the Co-Pt-Cu compound Co2PtCu4 (R3m) (-2.4% equibiaxial strain in (0001)) was studied in DFT (PBEsol), where its net magnetic moment equals 0.5 μB/atom.
Within DFT (PBE), CoPtB2 (cobalt platinum boride) (Amm2) is found to have a volume of 9 Å³/atom.
PtSTe (P3m1) (at 1.5 gigapascals) was studied in vdW-DF-cx, where its volume equals 20 Å³/atom.
ScYO3 (P63/mmc) (at 6 GPa) was studied in DFT (PBE), where its volume equals 14 Å³/atom.
YSc2In2N5 (yttrium scandium indium nitride) (R3m) (+1.5% equibiaxial strain in (0001)) was studied in PET-MAD-S 1.6 (machine-learned potential), where its volume equals 13 Å³/atom.
Within r²SCAN+rVV10, Pb7Bi4Se13 (lead bismuth selenide) (C2/m) (-0.5% uniaxial deformation along [100]) is found to have a mean electron effective mass of 0.16 m_e.
Within DFT (PBEsol), the W-Co-Pt-Ni compound WCo3PtNi3 (P-4m2) is found to have a net magnetic moment of 0.4 μB/atom.
Experimentally, In2O3 (Ia-3) has a highest zone-centre phonon of 636 cm⁻¹ (at 10 K, by Raman spectroscopy, on a single crystal). In2O3 (Pbcn) was studied in DFT (PBE) (remark: without LO-TO splitting), where its highest zone-center phonon frequency equals 577 cm-1.
Within r²SCAN+SOC, W3Mo5N8 (Pmm2) (Pmm2 order with 44% unlike pairs) (remark: doubtful: it includes the strain energy of another functional's geometry) is found to have a formation energy of -0.4 eV/atom.
Experiment gives unstrained SiO2 (C2221) a volume of 15.08 Å³/atom (diffraction). Within BKS (force field), orthorhombic tridymite (SiO2) (C2221) (-1% biaxial strain in the (001) plane) is found to have a volume of 14 Å³/atom.
Ga3PSb2 (P3m1) was studied in DFT (PBEsol), where its volume equals 26 Å³/atom.
CdMn4S5 (cadmium manganese sulfide) (R-3m) (+1.5% (0001) biaxial strain, out-of-plane dimension fixed) was studied in PW91, where its net magnetic moment equals 1.8 μB/atom.
Within rev-vdW-DF2, NiBrI (R3m) (+3% equibiaxial strain in (0001)) is found to have a strain normal to the (0001) plane of -1.921 %.
GdYbAl2O6 (gadolinium ytterbium aluminum oxide) (P-3m1) (at 10 gigapascals) was studied in hybrid DFT (HSE06) (remark: 4f moments left out), where its net magnetic moment equals 0.7 μB/atom.
Within DFT (r2SCAN), the Ba-Pt compound BaPt2 (Fd-3m) is found to have a Poisson's ratio (Hill average) of 0.338, a longitudinal speed of sound in a polycrystal of 3.517 km/s, a transverse speed of sound in a polycrystal of 1.740 km/s and an elastic Debye temperature of 209.0 K.
Within DFT-LDA, In2CS (P3m1) is found to have a lowest optical phonon at the zone centre (negative if imaginary) of 64.31 cm⁻¹.